Within DFT (PBE), Tm₂CoB₂ (space group Pnma) is found to have an enthalpy of formation of -0.2 eV atom⁻¹.

wurtzite GaP (under +1.8% shear between [0001] and [112̄0]) was studied in DFT (PBEsol) (remark: without LO-TO splitting), where its maximum zone-center phonon frequency (no LO-TO splitting) equals 366 cm⁻¹. Experimentally, unstrained GaP (zinc blende, F-43m) has a highest zone-centre phonon of 367.3 cm⁻¹ (300 K, Raman scattering).

Within DFT (PBEsol), IrNiCuAl (space group P4mm) is found to have a theoretical density of 11.57 g cm⁻³, a mean nearest-neighbour (NN) spacing of 2.482 Å, an a of 2.926 Å, a unit-cell edge length c of 5.724 Å and a mean distance between the iridium site and the 14 closest atoms of 2.713 Å.

Within PET-MAD-S 1.6 (machine-learned potential), ordered Ta₀.₅Nb₀.₅C (space group P6̄m2) is found to have a Voigt–Reuss–Hill shear modulus of 109.6 GPa and a Young's modulus (Voigt–Reuss–Hill average) of 286.2 GPa.

Within HSE06 hybrid DFT, Bi4Sb2STe8 (space group C2/m) is found to have a theoretical E_g^dir of 0.585 eV.

Co₃NiSi₄ (space group R3) was studied in SevenNet-0 (machine-learned potential), where its average volume per atom equals 11 Å³/atom.

HfFe₃ (space group R3̄m) was studied in r2SCAN+rVV10, where its enthalpy of formation equals 0.1 eV atom⁻¹.

B1 LaS was studied in DFT (PBEsol), where its stiffness matrix element C44 equals 23.58 GPa, its Voigt-Reuss-Hill Poisson ratio ν_VRH equals 0.292, its longitudinal sound velocity v_l (polycrystalline) equals 5.065 km s⁻¹, its transverse sound velocity v_t of the polycrystalline aggregate equals 2.743 km s⁻¹ and its elastic Debye temperature θ_D equals 313.8 K. When it is measured, the Debye temperature is 276 K (NaCl type, calorimetric, from specific heat at helium temperatures).